iron palladium (FePd) (space group R3̄m) | r²SCAN | density of states within about 0.2 eV of the Fermi energy: 0.854 states/eV per atom | Fermi velocity averaged over the Fermi surface: 3.973 10⁵ m/s | spin polarisation of the electronic states near the Fermi level: -68.64 % | maximum atom-resolved spin moment: 3.225 μ_B [expt.: FePd (CuAu (L1_0) type, ordered, P4/mmm): ordered moment 2.9 μB (for Fe, extrapolated to 0 K, neutron diffraction and magnetization)]
GaInLu₂O₆ (space group P3̄m1) | GGA-PBEsol | calculated E_g: 1.1 eV
AlMo₄Se₈ (space group R3m) | GGA-PBE | net spin moment: 0.1 μ_B/atom
K₂NaO₉V₃ (space group Pm) | r²SCAN | maximum atom-resolved spin moment: 0.000 μ_B
MoW3S8 (space group R3m), -1.5% biaxial strain in the (0001) plane | SevenNet-l3i5+D3(BJ) (machine-learned potential) | V/N: 17 Å³ per atom
Rh3Pb2Te2 (space group R-3m) | MACE-MPA-0 (machine-learned potential) | bulk modulus B: 64 GPa
TiSiO4 (space group F-43m) | PBE+U | polycrystalline Poisson's ratio ν (Hill average): 0.393 | aggregate compressional wave velocity V_P: 8.756 km/s | transverse sound velocity v_t of the polycrystalline aggregate: 3.675 km/s | θ_D from the mean sound velocity: 445.8 K
Ba₂O₆TiZr (space group P4mm) | PBEsol+U (remark: doubtful) | electron effective mass m*: 0.76 m0
Cs6OCl4 (space group R-3c) | GGA-PBEsol (remark: doubtful) | m_h* (harmonic average over directions): 5.522 m0
Hg₂Te₃Zn (space group I4̄m2) | GGA-PBEsol | lattice parameter along the a axis: 4.495 angstrom | lattice parameter c: 19.16 angstrom | ρ_calc: 7.285 g/cc | average nearest-neighbor distance ⟨d_NN⟩: 2.732 angstrom
Mg2Zn3O5 (space group R3m) | mBJ | calculated direct band gap: 2.997 eV [expt.: Zn0.6Mg0.4O (alloy, wurtzite, P63mc): optical gap 4.35 eV (film, 298 K, direct-gap plot, excitonic edge, barrier layer, optical transmittance)]
4H-silicon carbide, -1.6% (0001) biaxial strain | HSE06@PBE | calculated direct band gap: 4.366 eV [expt.: unstrained SiC (cubic, F-43m): smallest direct gap 6.0 eV (300 K)]
BiO₃Sc (space group R3c) | SevenNet-0 (machine-learned potential) | V/N: 14 Å³ per atom [expt.: BiO3Sc (C2): volume 13.73 Å³/atom (diffraction)]
Ru2PS2Br (space group P21), +0.75% biaxial strain in the (001) plane | DFT-LDA | largest Br–ligand distance in the first coordination shell: 2.672 angstrom | ε_⊥ (normal to the (001) plane): -0.345 %
AlInO₃ (space group R3c) | r²SCAN (remark: doubtful) | m_h* (harmonic average over directions): 2.757 m0
MnCo3PbGa3 (space group R3) | GGA-PBEsol | maximum atom-resolved spin moment: 3.013 μ_B
AgCu₃Pt (space group R3m), +2.4% (112̄0) biaxial strain | GGA-PBE | lattice parameter along the a axis: 2.773 angstrom | lattice parameter c: 33.37 angstrom | ρ_calc: 11.30 g/cc | average nearest-neighbor distance ⟨d_NN⟩: 2.643 angstrom | min. Pt–1NN distance: 2.690 angstrom | largest Pt–ligand distance in the first coordination shell: 2.773 angstrom
Cr₃Te₄ (space group C2/m) | GGA-PBEsol (remark: doubtful: it includes the strain energy of another functional's geometry) | E_form: -0.1 eV/atom
C₃Ge₂Si₅ (space group I4̄m2), +1.6% (001) biaxial strain | GGA-PBEsol | lattice parameter along the a axis: 3.366 angstrom | lattice parameter c: 24.70 angstrom | ρ_calc: 3.818 g/cc | average nearest-neighbor distance ⟨d_NN⟩: 2.028 angstrom | min. Ge–1NN distance: 2.311 angstrom | largest Ge–ligand distance in the first coordination shell: 2.315 angstrom
BaCuO₅RuY (space group P4mm), +1.6% (001) biaxial strain, out-of-plane dimension fixed | GGA-PBEsol | density of states within about 0.2 eV of the Fermi energy: 0.435 states/eV per atom | spin polarisation of the electronic states near the Fermi level: 0.92 % | total energy per atom referenced to zero strain: 8.951 meV/atom | ⟨σ_∥⟩ (tension positive): 7.188 GPa
cobalt distannide (CoSn₂) (space group I4/mcm) | r²SCAN | V/N: 18 Å³ per atom [expt.: volume 18.42 Å³/atom (diffraction)]
C₂TaV (space group P6̄), in the unit cell of TaNbC₂ | r²SCAN | calculated E_g: 0.0 eV
Hf₃O₈Ti (space group P4̄m2) | PBE0 | calculated E_g: 4.5 eV
cadmium chloride (CdCl₂), 2D form | r²SCAN (remark: doubtful) | m_h* (harmonic average over directions): 1.173 m0
rock-salt boron nitride | DFT-LDA | E_form: -0.2 eV/atom [expt.: BN (c-BN (cubic)): formation enthalpy -266.8 kJ/mol (298 K, fluorine bomb calorimetry)]
magnesium germanium nitride (MgGeN₂) (space group P3m1), under 6 GPa pressure | GGA-PBEsol (remark: without LO-TO splitting) | highest Γ-point phonon frequency: 843 1/cm
C₄V₃W (space group P3̄m1) | GGA-PBEsol | ρ_calc: 8.461 g/cc | average nearest-neighbor distance ⟨d_NN⟩: 2.110 angstrom | lattice parameter along the a axis: 2.857 angstrom | lattice parameter c: 10.68 angstrom | mean distance between the carbon site and the 6 closest atoms: 2.123 angstrom
AsClTi (space group P3m1), +3% (0001) biaxial strain | PBE+D3(BJ) | V/N: 21 Å³ per atom
MgLa2TiO6 (space group P21/c), +1% uniaxial strain along [100] | HSE | calculated E_g: 4.8 eV
Pb₂STe (space group R3̄m) | GGA-PBE | V/N: 31 Å³ per atom
Cl₄CuGa (space group P2/m) | PBE+D3(BJ) | ρ_calc: 3.599 g/cc | average nearest-neighbor distance ⟨d_NN⟩: 2.396 angstrom | lattice parameter along the a axis: 5.758 angstrom | lattice parameter b: 3.553 angstrom | lattice parameter c: 6.203 angstrom | conventional-cell β: 90.38 °
Ag (space group Fm-3m) | GGA-PBE | bulk modulus B: 93 GPa [expt.: bulk modulus 103.8 GPa (300 K, adiabatic)]